Calculated properties

Within LAK, joegoldsteinite (MnCr2S4) is found to have a spin magnetic moment μ_S on the manganese atom of 4.24 μ_B and a spin magnetic moment μ_S on the chromium atom of 2.83 μ_B. Measurements on it find an ordered moment of 4.7 μB (for Mn, at 4.2 K, by neutron diffraction) and an ordered moment of 3 μB (powder, for Cr, 4.2 K, neutron diffraction).
Within PBE, crednerite CuMnO2 is found to have a heat of formation of -1.21 eV/atom.
K2AgVS4 (No. 70) was studied in r²SCANh, where its a equals 5.813 Å, its lattice parameter b equals 13.023 Å and its c equals 22.255 Å. Experimentally, it has a = 5.807, b = 12.939, c = 22.296 Å (diffraction, on the paper's own axes).
Within OFR2, Th3Si2 (No. 127) is found to have a magnetic moment of 0.00 Bohr magnetons per atom.
Within BEEF-vdW, with its ensemble's spread, rocksalt KF is found to have a heat of formation of -2.87 eV/atom. Experiment gives it a formation enthalpy of -569 kJ/mol (298 K).
Within revPBE+D3, Na3WO4Cl (No. 129) (remark: D3 may have made this false) is found to have a heat of formation of -2.10 eV/atom.
Within HSE06, Cs2Ag2TiS4 (No. 132) is found to have an a of 6.098 Å and a c of 13.867 Å. In experiments on it, a = 6.024, c = 13.566 Å (153 K, diffraction).
hcp Dy was studied in rev-vdW-DF2 (remark: 4f moments left out), where its spin magnetic moment μ_S on the dysprosium atom equals 0.00 μ_B. When it is measured, the ordered moment is 9.5 μB (hexagonal, for Dy, neutron diffraction).
Within r²SCANh, Zr2Co (No. 140) is found to have an a of 6.340 Å and a c of 5.710 Å. Measurements on it find a = 6.363, c = 5.469 Å (CuAl2 type, single crystal, single-crystal X-ray diffraction).
Within HSE06, AsI3 (No. 148) is found to have an a of 7.616 Å and a c of 23.356 Å. Experimentally, it has a = 7.215, c = 21.468 Å.
Within HSEsol, C15 ZrCr2 (No. 227) is found to have a bulk modulus of 93 GPa. In experiments on ZrCr2 (Fd-3m), the bulk modulus is 162 GPa (C15).
Within PBE, Ag4V2O7 (No. 61) (remark: it relaxed far from the starting structure) is found to have a heat of formation of -1.32 eV/atom.
Gd(NO3)(OH)2 (P21) was studied in r²SCANh, where its a equals 6.318 Å, its lattice parameter b equals 3.720 Å, its c equals 7.727 Å and its crystallographic angle β equals 96.55 degrees.
Within PBE, LuAg2 (No. 139) is found to have a V/N of 20.7 Å³/atom.
Within HSE06+D3, Cs (No. 229) is found to have a magnetic moment of 0.00 Bohr magnetons per atom.
Within vdW-DF2, SbSeI (No. 62) is found to have a calculated smallest direct gap of 1.26 eV.
Within r²SCAN+rVV10, α-MnMoO4 (C2/m) is found to have an a of 10.438 Å, a lattice parameter b of 9.420 Å, a c of 7.122 Å and a crystallographic angle β of 107.04 degrees. When it is measured, a = 10.469, b = 9.516, c = 7.143 Å (single crystal, single-crystal X-ray diffraction, on the paper's own axes).
Cu2Sb-type Mn2Sb was studied in rVV10, where its spin magnetic moment μ_S on the manganese atom equals 3.16 μ_B. In the lab, it shows an ordered moment of 3.87 μB (Cu2Sb type, for Mn, Mn II site).
GdIn3 (Pm-3m) was studied in PBEsol, where its a equals 4.581 Å. Experimentally, it has a = 4.61 Å (AuCu3 type, X-ray diffraction).
Cs5P5Se12 (No. 81) was studied in r2SCAN, where its V/N equals 35.0 Å³/atom. Experiment gives Cs5P5Se12 (P-4) a volume of 33.46 Å³/atom (292 K, diffraction).
Within r²SCAN+D3, Mn2SiO4 (No. 62) (remark: D3 may have made this false) is found to have a V/N of 11.4 Å³/atom. In the lab, it shows a volume of 11.62 Å³/atom (diffraction).
Within B3LYP, CaMg2Bi2 (P-3m1) is found to have a V/N of 31.1 Å³/atom. When it is measured, the volume is 29.76 Å³/atom (diffraction).
Within LDA, Yb-211 (BaYb2CuO5) is found to have a heat of formation of -2.74 eV/atom.
Within r2SCAN, MgO is found to have a bulk modulus of 167 GPa. As measured, it has a bulk modulus of 160.3 GPa (ground-state structure, not zinc-blende).
Within HSE06+D3, spinel ZnMn2O4 is found to have a calculated band gap E_g of 3.05 eV. When ZnMn2O4 (I41/amd) is measured, the band gap is 1.7 eV (spinel, p-type).
Within PBEsol, tetragonal KO2 (I4/mmm) is found to have a V/N of 16.3 Å³/atom. Measurements on it find a volume of 18.16 Å³/atom (diffraction).
Within PBE0, CaO is found to have a T_D of 672 K. When it is measured, the Debye temperature is 654 K (lime, from elastic constants).
orthorhombic PdS2 was studied in rVV10, where its heat of formation equals -0.30 eV/atom. When it is measured, the formation enthalpy is -78.211 kJ/mol, or -0.2702 eV/atom (298 K).
Within vdW-DF-cx, CsCl-type TiFe is found to have a heat of formation of -0.47 eV/atom. When it is measured, the formation enthalpy is -45 kJ/mol (298 K, solution calorimetry in liquid Al).
Within BEEF-vdW, antifluorite K2Te is found to have a V/N of 47.8 Å³/atom. Experimentally, it has a volume of 45.15 Å³/atom (diffraction).
Pt (Fm-3m) was studied in PBEsol, Reuss's bound at 300 K, on the crystal relaxed again in that, where its bulk modulus equals 275 GPa. When it is measured, the bulk modulus is 282.7 GPa (298 K).
Within optB88-vdW, filled skutterudite CeOs4P12 is found to have a shear modulus (isotropic average) of 118 GPa, an isotropic modulus of elasticity E of 287 GPa, a ν (polycrystalline) of 0.215, a single-crystal elastic constant C11 of 332 GPa, a single-crystal elastic constant C12 of 86.1 GPa and a single-crystal elastic constant C13 of 86.1 GPa.